Calculated properties

ordered W0.5Mo0.5S2 (R3m); GFN1-xTB (tight binding) (remark: doubtful: it relaxed to a cell whose proportions differ from the given one's by over 8%); calculated electronic band gap 0.94 eV [lab value: W0.5Mo0.5S2 (R3m): optical gap = 1.87 eV (nanostructure, 1 layer, 295 K, reflectance contrast)]
B2AsSb (P-4m2), -2% biaxial strain in the (001) plane; HSE06; calculated electronic band gap 1.26 eV
RbCuAlN2 (P-4m2); TPSS; calculated electronic band gap 0.00 eV
ordered Hf0.5Zr0.5SSe (Cm), +2.25% uniaxial strain along [001]; HSE06; calculated electronic band gap 1.18 eV
Na2ScTe2F (Cmmm); HSE03; calculated electronic band gap 0.78 eV
GaAlNP (P3m1); HSE03; calculated electronic band gap 0.00 eV
ordered InSe0.5S0.5 (P-6m2), +3% biaxial strain in the (0001) plane; HSE06; calculated electronic band gap 0.78 eV
BN (Fmm2); PBEsol; calculated electronic band gap 3.30 eV [lab value: BN (phase not stated): band gap = 6.4 eV (300 K, indirect)]